Simulation summary

[r²SCAN] VCoGe in Pnma, No. 62: average volume per atom = 13.0 Å3/atom
[r²SCAN] Ca6GaN5 in P63/mcm: average volume per atom = 17.3 Å3/atom
[r²SCAN] hexagonal Ni2In in P63/mmc: average volume per atom = 13.6 Å3/atom [experiment: volume 12.97 Å³/atom (diffraction)]
[r²SCAN] Hf3BN2 in Immm, No. 71: average volume per atom = 12.3 Å3/atom
[r²SCAN] SrZr3N4 in I4/mmm, No. 139: average volume per atom = 13.2 Å3/atom
[r²SCAN+rVV10] BiGeTe3 in P-31m, No. 162: average volume per atom = 34.0 Å3/atom
[r²SCAN+U] Gd3CuO6 in Cmc21, No. 36: average volume per atom = 13.8 Å3/atom
[r²SCANh] Ag7PbCd4Ge4S16 in P1, No. 1: average volume per atom = 23.6 Å3/atom
[r²SCAN] Li2IrAl in F-43m, No. 216: average volume per atom = 13.1 Å3/atom
[HSEsol] Pb5ZrTi4O15 in Cmm2: average volume per atom = 12.9 Å3/atom
[r²SCAN] Bi4Ir6O19 in I23, No. 197: average volume per atom = 12.6 Å3/atom
[r²SCAN] CaTi3O7 in Pnma: average volume per atom = 13.3 Å3/atom
[r²SCANh] Sr16Ge7RuO32 in P1, No. 1: average volume per atom = 14.9 Å3/atom
[r²SCAN] Y3C in Immm, No. 71: average volume per atom = 26.1 Å3/atom
[r²SCAN] Sr4Cu2O7 in P21/c, No. 14: average volume per atom = 13.8 Å3/atom
[r²SCAN] Tb5NiPb3 in P63/mcm, No. 193: average volume per atom = 27.1 Å3/atom